Computed values

NaAs4O6Br [No. 191]
functional: r2SCAN+rVV10
enthalpy of formation: -1.36 eV per atom

MgPt2Au [P2/m], (001) surface
functional: DFT-r2SCAN
surface formation energy: 1.02 J m-2

C15 Os2La
functional: DFT-PBE
enthalpy of formation: -0.01 eV per atom

UO2Br2 [Pnma]
functional: DFT-r2SCAN
calculated density: 6.05 g/cm3
E_hull (compound itself excluded from the hull): -13 meV/atom
cohesive energy per atom: 5.14 eV per atom

Cd2SrBr6 [No. 148]
functional: vdW-DF3-opt2
enthalpy of formation: -1.28 eV per atom

Si4O7Br2 [No. 5]
functional: DFT-r2SCAN
net magnetic moment μ: 0.00 μB per atom

GeH(OiPr)3, 200 °C
functional: our DFT code (PBE-D3)
surface reaction energy on oxide: -0.18 eV
log₁₀ of the selectivity S for oxide: 1.33
log10 of the exposure required to coat the hole, in Pa·s: 5.62
log10 of the fractional coverage of the slower surface: -0.88

rock-salt zirconium monoarsenide
functional: r2SCAN+rVV10
calculated VBM–CBM gap: 0.00 eV
measured: ZrAs (P63/mmc): band gap = 0 eV (metallic, no gap)

AlGaCu6 [No. 187]
functional: DFT-r2SCAN
calculated VBM–CBM gap: 0.00 eV

Ta2Sb [P4/nmm]
functional: r2SCAN+rVV10
calculated density: 12.78 g/cm3
E_hull (compound itself excluded from the hull): 81 meV/atom
cohesive energy per atom: 6.61 eV per atom
total DOS at the Fermi energy: 0.40 per eV per atom

MoS2: monolayer MoS2 with 3 Mo removed, structure fb94e3
functional: our DFT code (PBEsol)
E − E_start: 0.14 eV

HgSrO2 [No. 166]
functional: DFT-HSE06
calculated smallest direct band-gap energy Eg,dir: 4.20 eV

CaPd6Sn [P4/mmm]
functional: DFT-r2SCAN
net magnetic moment μ: 0.00 μB per atom

MgErNaCl6 [No. 5]
functional: r2SCAN+rVV10
cell volume per atom: 25.9 Å³ per atom

Zn2Pr4P2O5 [No. 186]
functional: DFT-HSE06
remark: 4f levels left out
calculated smallest direct band-gap energy Eg,dir: 2.05 eV

Zn2P2S6 [C2/m]
functional: r2SCAN+rVV10
net magnetic moment μ: 0.00 μB per atom

Ba3BiO [Pm-3m]
functional: DFT-PBE
cell volume per atom: 32.8 Å³ per atom

TiAu2PdO6 [No. 2]
functional: DFT-HSE06
calculated VBM–CBM gap: 1.45 eV

magnesium-doped GaAs with a dopant concentration of 10^20 cm⁻³, annealed at 600 °C after growth at 800 °C, an anion share of 0.7 and a hydrogen partial pressure of 10^−4 bar
functional: VASP (PBEsol)
log10 hole carrier concentration (cm-3): 20.00
acceptor level measured from the valence-band edge: 0.0202 eV
log₁₀ of the concentration of compensating charges in cm⁻³: 16.81
thermodynamic supersaturation: 0.147 eV

niobium-doped WS2 with a dopant concentration of 10^19.87 cm⁻³, grown at 900 °C and anion share 1
functional: VASP (PBEsol)
log10 hole carrier concentration (cm-3): 19.87
acceptor level measured from the valence-band edge: 0.110 eV
log10 of the solid solubility limit in atoms/cm³: 20.74
thermodynamic supersaturation: -0.503 eV

−2% strained Rh/Ir(111)
functional: our DFT code (PBE)
εd: -2.09 eV
minimum exchange energy with the second layer: -0.05 eV
OH adsorption energy relative to the scaling line: -0.03 eV
ORR overpotential: 1.32 V

LaPd2GeP [P4/mmm]
functional: DFT-r2SCAN
net magnetic moment μ: 0.00 μB per atom

PdLi2Cl6 [No. 148]
functional: HSE06+D3
enthalpy of formation: -1.21 eV per atom

cubic BN, doped with 10^18.7 cm⁻³ Be, grown at 1700 °C with anion share 1 and 10^−3.5 bar of hydrogen, annealed at 575 °C
functional: VASP (PBEsol)
remark: hydrogen from H2 or its compound with the anion, whichever gives it the lower chemical potential
log10 hole carrier concentration (cm-3): 18.01
acceptor level measured from the valence-band edge: 0.174 eV
thermodynamic supersaturation: -0.968 eV